Er2CoSi2 (C2/m): calculated and measured properties

Volume. Calculations give 18.21 Å³/atom with DFT (r2SCAN) and 18.33 Å³/atom with DFT (PBE). Measurements give 18.35 Å³/atom (diffraction).